Calculations on orthorhombic KHg2PSe4 (No. 23) with r²SCAN yield a ρ of 5.813 g/cm^3, an average nearest-neighbor distance of 2.488 angstrom, an a-axis length of 6.431 angstrom, a unit cell dimension c of 8.678 angstrom and a mean Hg-site bond distance (CN = 2) of 2.745 angstrom.

Calculations on orthorhombic Co5Si (No. 65) with PBEsol yield a ρ of 8.700 g/cm^3, an average nearest-neighbor distance of 2.409 angstrom, an a-axis length of 3.458 angstrom, a b-axis lattice constant of 10.39 angstrom, a unit cell dimension c of 3.430 angstrom and a mean Si-site bond distance (CN = 12) of 2.453 angstrom.

Calculations on Zn2Sn2As3P (C2) with r²SCAN yield a ρ of 5.269 g/cm^3, an average nearest-neighbor distance of 2.450 angstrom, an a-axis length of 13.02 angstrom, a b-axis lattice constant of 5.816 angstrom, a unit cell dimension c of 5.802 angstrom and a β angle of the conventional unit cell of 116.4 deg.

Calculations on cubic PtCo2 (No. 227) with PBEsol yield a ρ of 14.40 g/cm^3, an average nearest-neighbor distance of 2.471 angstrom, an a-axis length of 6.610 angstrom and a mean Pt-site bond distance (CN = 16) of 2.771 angstrom.

With PBEsol, we obtain for inverse Heusler Mn2CoGe (-0.75% biaxial strain in the (001) plane) (remark: doubtful) a ρ of 8.940 g/cm^3, an average nearest-neighbor distance of 2.442 angstrom, a minimum first-shell distance around Co of 2.442 angstrom, a maximum distance from Co to its first-shell neighbors of 2.442 angstrom and a strain along the (001) plane normal of 1.062 %.

Calculations on K2NiF4-type La2CoO4 with r²SCAN yield a ρ of 7.059 g/cm^3, an average nearest-neighbor distance of 2.147 angstrom, an a-axis length of 3.839 angstrom, a unit cell dimension c of 12.79 angstrom and a mean Co-site bond distance (CN = 4) of 1.919 angstrom.

Calculations on Zr3Ir2Cu (Cmmm) with r²SCAN yield a ρ of 11.32 g/cm^3, an average nearest-neighbor distance of 2.831 angstrom, an a-axis length of 4.571 angstrom, a b-axis lattice constant of 13.79 angstrom, a unit cell dimension c of 3.360 angstrom and a mean Ir-site bond distance (CN = 8) of 2.847 angstrom.

Calculations on monoclinic Ta2TiWN2 (No. 11) with r²SCAN yield a ρ of 13.78 g/cm^3, an average nearest-neighbor distance of 2.196 angstrom, an a-axis length of 6.215 angstrom, a b-axis lattice constant of 3.099 angstrom, a unit cell dimension c of 7.776 angstrom and a β angle of the conventional unit cell of 90.63 deg.

Calculations on Y3Mn4Ge4 (Immm) with r²SCAN yield a ρ of 6.108 g/cm^3, an average nearest-neighbor distance of 2.702 angstrom, an a-axis length of 4.172 angstrom, a b-axis lattice constant of 7.204 angstrom, a unit cell dimension c of 14.06 angstrom and a mean Mn-site bond distance (CN = 5) of 2.635 angstrom.

With PBEsol, we obtain for tetragonal SrEuPd4Sn4 (No. 99) a ρ of 8.464 g/cm^3, an average nearest-neighbor distance of 2.801 angstrom, an a-axis length of 4.582 angstrom, a unit cell dimension c of 10.65 angstrom and a first-shell ⟨d⟩ at the Pd site of 2.658 angstrom.

With r²SCAN, we obtain for orthorhombic Zr2TiGe (No. 63) a ρ of 6.616 g/cm^3, an average nearest-neighbor distance of 2.881 angstrom, an a-axis length of 6.176 angstrom, a b-axis lattice constant of 10.20 angstrom, a unit cell dimension c of 4.826 angstrom and a mean Zr-site bond distance (CN = 12) of 3.011 angstrom.

With r2SCAN+rVV10, we obtain for monoclinic IrAlCl6 (No. 12) a ρ of 4.075 g/cm^3, an average nearest-neighbor distance of 2.331 angstrom, an a-axis length of 11.62 angstrom, a b-axis lattice constant of 10.33 angstrom, a unit cell dimension c of 5.964 angstrom and a β angle of the conventional unit cell of 100.5 deg.

With r²SCAN, we obtain for trigonal W2PtCo2Si4 (No. 156) a ρ of 10.07 g/cm^3, an average nearest-neighbor distance of 2.368 angstrom, an a-axis length of 3.876 angstrom, a unit cell dimension c of 10.05 angstrom and a mean Pt-site bond distance (CN = 8) of 2.532 angstrom.

Calculations on RuBi2 (Pnnm) with r²SCAN yield a ρ of 11.94 g/cm^3, an average nearest-neighbor distance of 2.730 angstrom, an a-axis length of 6.218 angstrom, a b-axis lattice constant of 6.960 angstrom, a unit cell dimension c of 3.336 angstrom and a minimum nearest-neighbour distance for Ru of 2.730 angstrom.

With r²SCAN, we obtain for rhombohedral Ta3Nb4 (No. 160) a ρ of 12.03 g/cm^3, an average nearest-neighbor distance of 2.836 angstrom, an a-axis length of 4.678 angstrom, a unit cell dimension c of 19.98 angstrom and a first-shell ⟨d⟩ at the Nb site of 2.931 angstrom.

With r2SCAN+rVV10, we obtain for GeSn2Zn3O6 (P4mm) a ρ of 5.696 g/cm^3, an average nearest-neighbor distance of 2.038 angstrom, an a-axis length of 3.813 angstrom, a unit cell dimension c of 12.08 angstrom and a mean Ge-site bond distance (CN = 4) of 2.111 angstrom.

Calculations on tetragonal Pb2ZrO2Se2 (No. 139) with HSE06 yield a ρ of 8.088 g/cm^3, an average nearest-neighbor distance of 2.556 angstrom, an a-axis length of 4.195 angstrom, a unit cell dimension c of 16.23 angstrom and a mean Pb-site bond distance (CN = 9) of 3.040 angstrom.

With r2SCAN+D3(BJ), we obtain for rhombohedral Sc2SSe2 (No. 160) a ρ of 4.019 g/cm^3, an average nearest-neighbor distance of 2.597 angstrom, an a-axis length of 3.815 angstrom, a unit cell dimension c of 27.53 angstrom and a mean Sc-site bond distance (CN = 6) of 2.688 angstrom.

Calculations on lonsdaleite (C) with HSE06 yield a ρ of 3.564 g/cm^3, an average nearest-neighbor distance of 1.532 angstrom, an a-axis length of 2.495 angstrom, a unit cell dimension c of 4.152 angstrom and a minimum nearest-neighbour distance for C of 1.532 angstrom. When it is measured, a = 2.52, c = 4.12 Å (diffraction). When C (graphite, P63/mmc) is measured, the density is 2267 kg/m³.

Calculations on trigonal CdBi2 (No. 164) with PBEsol yield a ρ of 9.776 g/cm^3, an a-axis length of 4.415 angstrom, a unit cell dimension c of 5.336 angstrom and a mean Cd-site bond distance (CN = 6) of 3.072 angstrom.

With r2SCAN+rVV10, we obtain for trigonal Zr2SnS2Se4 (No. 156) a ρ of 5.061 g/cm^3, an average nearest-neighbor distance of 2.644 angstrom, an a-axis length of 3.757 angstrom, a unit cell dimension c of 18.29 angstrom and a mean Sn-site bond distance (CN = 6) of 2.648 angstrom.

Calculations on monoclinic NbWSe4 (No. 6) with r2SCAN+D3(BJ) yield a ρ of 7.774 g/cm^3, an average nearest-neighbor distance of 2.541 angstrom, an a-axis length of 5.858 angstrom, a b-axis lattice constant of 3.383 angstrom, a unit cell dimension c of 6.687 angstrom and a β angle of the conventional unit cell of 107.2 deg.

Calculations on monoclinic SnZrSe2Te2 (No. 12) with rVV10 yield a ρ of 5.726 g/cm^3, an average nearest-neighbor distance of 2.858 angstrom, an a-axis length of 14.34 angstrom, a b-axis lattice constant of 3.959 angstrom, a unit cell dimension c of 7.323 angstrom and a β angle of the conventional unit cell of 119.7 deg.

With rev-vdW-DF2, we obtain for monoclinic ScB3N4 (No. 8) a ρ of 3.064 g/cm^3, an average nearest-neighbor distance of 1.526 angstrom, an a-axis length of 6.100 angstrom, a b-axis lattice constant of 2.621 angstrom, a unit cell dimension c of 9.046 angstrom and a β angle of the conventional unit cell of 90.28 deg.

With rev-vdW-DF2, we obtain for NaSnBr3 (P1) (Cm order with 57% unlike pairs) a ρ of 3.953 g/cm^3 and an average nearest-neighbor distance of 2.869 angstrom.

With r²SCAN, we obtain for Zn4SnTe5 (Imm2) a ρ of 5.399 g/cm^3, an average nearest-neighbor distance of 2.687 angstrom, an a-axis length of 4.339 angstrom, a b-axis lattice constant of 23.36 angstrom, a unit cell dimension c of 6.181 angstrom and a mean Zn-site bond distance (CN = 4) of 2.662 angstrom.

With r2SCAN+rVV10, we obtain for Si2S3 (R-3) a ρ of 2.487 g/cm^3, an average nearest-neighbor distance of 2.299 angstrom, an a-axis length of 5.805 angstrom, a unit cell dimension c of 20.91 angstrom and a first-shell ⟨d⟩ at the Si site of 2.306 angstrom.

With r²SCAN, we obtain for tetragonal Ta4As5 (No. 87) a ρ of 10.82 g/cm^3, an average nearest-neighbor distance of 2.583 angstrom, an a-axis length of 8.151 angstrom, a unit cell dimension c of 5.072 angstrom and a first-shell ⟨d⟩ at the As site of 2.631 angstrom.

Calculations on monoclinic C12H8AuN5O3 (No. 5) with r2SCAN+D3(BJ) yield a ρ of 2.378 g/cm^3, an average nearest-neighbor distance of 1.188 angstrom, an a-axis length of 26.21 angstrom, a b-axis lattice constant of 7.001 angstrom, a unit cell dimension c of 3.563 angstrom and a β angle of the conventional unit cell of 93.76 deg.

Calculations on trigonal SrHfTeO6 (No. 149) with r²SCAN yield a ρ of 6.144 g/cm^3, an average nearest-neighbor distance of 2.017 angstrom, an a-axis length of 5.371 angstrom, a unit cell dimension c of 5.298 angstrom and a mean Hf-site bond distance (CN = 6) of 2.079 angstrom.

Calculations on trigonal TlGeBiI6 (No. 149) with HSE06 yield a ρ of 5.066 g/cm^3, an average nearest-neighbor distance of 3.082 angstrom, an a-axis length of 7.790 angstrom, a unit cell dimension c of 7.781 angstrom and a mean Tl-site bond distance (CN = 6) of 3.546 angstrom.

With r²SCAN, we obtain for orthorhombic CuCoSnSe4 (No. 74) a ρ of 6.326 g/cm^3, an average nearest-neighbor distance of 2.460 angstrom, an a-axis length of 7.393 angstrom, a b-axis lattice constant of 7.509 angstrom, a unit cell dimension c of 10.54 angstrom and a mean Co-site bond distance (CN = 6) of 2.455 angstrom.